Computed values

| formula | space group | system | theory | remark | result | expt. |
|---|---|---|---|---|---|---|
| nitrogen-doped polar orthorhombic ZrO2 (space group Pca2_1), N on 3.12% of anion sites, compensating V_O on 1.56% of O sites | - | (001)-oriented film, -2% biaxial strain, Zr32O61N2 supercell | r2SCAN | not checked against measurements | lattice constant a 5.176 Å; lattice constant b 4.973 Å; lattice constant c 5.183 Å | - |
| ScRuSi | P-62m | - | r2SCAN | - | lattice constant a 6.890 Å; lattice constant c 3.361 Å | a = 6.851, c = 3.423 Å |
| layered hexagonal (held flat) GaN with Y on 16.7% of the cation sites | - | clamped to the wurtzite phase's (0001) plane at -1% biaxial strain, one quasi-random Ga40Y8N48 cell | LDA | not checked against measurements | lattice constant a 3.225 Å; lattice constant c 5.235 Å | - |
| polar orthorhombic (Pca21) ZrO2 with Al on 6.25% of the cation sites and compensating vacancies on 1.56% of the O sites | - | (111) film at -1% biaxial strain, one quasi-random Zr30Al2O63 cell | LDA | not checked against measurements; the polar phase is strongly distorted | lattice constant a 5.174 Å; lattice constant b 4.993 Å; lattice constant c 4.997 Å | - |
| wurtzite-structure AlN alloyed with In at 25% cation-site occupancy, In atoms filling entire columns along c | - | variable-cell relaxation to zero stress, Al36In12N48 supercell | r2SCAN+rVV10 | not checked against measurements | lattice constant a 3.209 Å; lattice constant c 5.153 Å | - |
| Be-Hf co-doped wurtzite AlN with 4.17% Be and 4.17% Hf on the cation sites | - | zero pressure, one Al44Be2Hf2N48 SQS | LDA | not checked against measurements | lattice constant a 3.100 Å; lattice constant c 4.935 Å | - |
| rock salt Zn0.67Mg0.33O with Y on 8.33% of the cation sites and compensating vacancies on 4.17% of the cation sites | - | stress-free, one quasi-random Zn26Mg16Y4O48 cell | LDA | not checked against measurements | lattice constant a 4.254 Å | - |
| w-AlN:Sc with Sc at 50% of cation sites | - | (0001) film, -3% epitaxial strain, one Al24Sc24N48 SQS supercell | r2SCAN+rVV10 | not checked against measurements | lattice constant a 3.283 Å; lattice constant c 5.102 Å | - |